Computed values

- Mg3ZnSe2S2 in Pm, 2 + 2 superlattice: PET-MAD-S 1.6 (machine-learned potential) formation enthalpy -1.40 eV per atom
- Zr2CuP2 in P63/mmc: PBEsol formation enthalpy -1.14 eV per atom
- Sc6Ru4FeCo in P4/mmm, 2 + 2 superlattice: PBEsol formation enthalpy -0.41 eV per atom
- InZnAsSe in R3m, No. 160: HSE06 formation enthalpy -0.58 eV per atom
- Au₅Pt in P4/mmm, No. 123: r2SCAN formation enthalpy 0.01 eV per atom
- Ni₂BC in Amm2, No. 38, 1 + 1 superlattice: PET-OMat-S (machine-learned potential) formation enthalpy 0.18 eV per atom
- Ni₃RuTaTi in R3m, No. 160: MACE-MPA-0 (machine-learned potential) formation enthalpy -0.30 eV per atom
- Heusler MnCo₂Si: LDA (remark: doubtful: it includes the strain energy of another functional's geometry) formation enthalpy -0.40 eV per atom [measured: formation enthalpy = -169.6 kJ/mol (powder, 298 K, high-temperature direct synthesis calorimetry)]
- Sc2Hf4AsP in Amm2, 1 + 1 superlattice: PBEsol formation enthalpy -0.74 eV per atom
- TlPbSeBr in R3m, No. 160: rev-vdW-DF2 formation enthalpy -0.75 eV per atom
- RuFe₃ in P6₃/mmc, No. 194: RPA@r²SCAN (remark: doubtful: a missing or small moment may come from starting with too little spin, or none) formation enthalpy 0.13 eV per atom
- CuRuMg₂ in P4/mmm, No. 123: RPA@r²SCAN formation enthalpy -0.02 eV per atom